Calculated properties

CdGaAsS (R3m) by GW (G0W0 from HSE06) → calculated bandgap 1.8 eV
trigonal V<sub>3</sub>S<sub>2</sub>Se<sub>4</sub> (#164), keeping the Sn<sub>3</sub>S<sub>2</sub>Se<sub>4</sub> lattice by rVV10 → calculated bandgap 0.0 eV
orthorhombic Al<sub>2</sub>BiSbO<sub>8</sub> (#65), keeping the Sc<sub>2</sub>BiSbO<sub>8</sub> lattice by BLYP → calculated bandgap 0.0 eV
tetragonal BeCd<sub>3</sub>Te<sub>4</sub> (#121) by evGW0@PBEsol → calculated bandgap 2.0 eV
orthorhombic Ru<sub>7</sub>Cu (#35) by HISS → calculated bandgap 0.0 eV
trigonal ordered Ba<sub>0.25</sub>Sr<sub>0.75</sub>Al<sub>2</sub> (#156) by rev-vdW-DF2 → calculated bandgap 0.0 eV
trigonal Sr<sub>3</sub>YAl<sub>8</sub> (#156), keeping the Ca<sub>3</sub>YAl<sub>8</sub> lattice by HSE06 → calculated bandgap 0.0 eV
tetragonal In<sub>2</sub>GeS (#122) by r2SCAN+rVV10 → calculated bandgap 0.4 eV
trigonal TiTa<sub>2</sub>SiC<sub>4</sub> (#156) by BEEF-vdW → calculated bandgap 0.0 eV
trigonal WHfVO<sub>6</sub> (#149) by HISS (remark: not the ground state; doubtful) → calculated bandgap 2.4 eV
orthorhombic ordered Mg<sub>0.75</sub>Cd<sub>0.25</sub>O (#47), [100] axis strained uniaxially by +1.5% by PBEsol+D3 → calculated bandgap 1.8 eV
orthorhombic HfIrPtNi (#47), keeping the TiIrPtNi lattice by PBEsol+DMFT → calculated bandgap 0.0 eV
orthorhombic ReNiB<sub>2</sub> (#38) by r2SCAN → calculated bandgap 0.0 eV
O1-NiO2 (P-3m1) by r2SCAN+D3(BJ) → calculated bandgap 1.2 eV
monoclinic ordered Zn<sub>2</sub>Ta<sub>0.5</sub>Nb<sub>0.5</sub>N<sub>3</sub> (#8) by r2SCAN+D3(BJ)-ATM → calculated bandgap 2.4 eV
rhombohedral ordered Ga<sub>0.5</sub>Al<sub>0.5</sub>P<sub>0.75</sub>Sb<sub>0.25</sub> (#160) by evGW@r2SCAN → calculated bandgap 1.3 eV
cubic HfPdGe (#216) by HSE06 → calculated bandgap 0.8 eV
VTe2 (P-3m1), on the lattice of SnTe2 by BEEF-vdW → calculated bandgap 0.0 eV
Lu2BiSbO8 (C2) by revPBE0+SOC → calculated bandgap 3.6 eV
trigonal TiAgAl<sub>3</sub> (#156) by HSE06 → calculated bandgap 0.0 eV
TiSn2Se6 (P-31m), on the lattice of TiSn2S6 by rVV10 → calculated bandgap 0.0 eV
rhombohedral K<sub>5</sub>H<sub>4</sub>F (#166), [0001]–[11-20] shear strain: +3.6% by r2SCAN0 → calculated bandgap 5.5 eV
Cd2HgMgTe4 (Pmm2) by PBEsol → calculated bandgap 0.6 eV
RbSc2Cl7 (Cmmm), +3% biaxial strain in the (001) plane, other dimensions held by r2SCAN → calculated bandgap 2.8 eV
rhombohedral ordered Cd<sub>0.25</sub>Hg<sub>0.5</sub>Zn<sub>0.25</sub>S (#160) by r2SCAN+rVV10 → calculated bandgap 0.6 eV
trigonal CdZn<sub>2</sub>S<sub>3</sub> (#156), biaxially strained by +2.4% in the (11-20) plane, cell otherwise fixed by LDA → calculated bandgap 1.1 eV
tetragonal ordered HfTiGe<sub>0.5</sub>Si<sub>0.5</sub> (#99) by r2SCAN → calculated bandgap 0.0 eV
orthorhombic LiAgTe (#67) by B1WC → calculated bandgap 2.7 eV
rhombohedral CdIn<sub>4</sub>P<sub>4</sub>Se (#160) by evGW0@r2SCAN → calculated bandgap 1.2 eV
cubic Ba<sub>2</sub>AuP (#225), -0.75% (111) biaxial strain by HISS+SOC → calculated bandgap 1.1 eV
2H-GaP, -1.5% (11-20) biaxial strain by rMS-RPBEl (remark: doubtful: the cell may not be fully relaxed) → calculated bandgap 1.4 eV [expt.: GaP (P63mc): band gap = 2.19 eV (nanostructure, film, 10 K, photoluminescence excitation)]
rhombohedral Nb<sub>2</sub>Fe<sub>3</sub>Sn<sub>2</sub> (#160) by GW (G0W0 from HSE06) → calculated bandgap 0.6 eV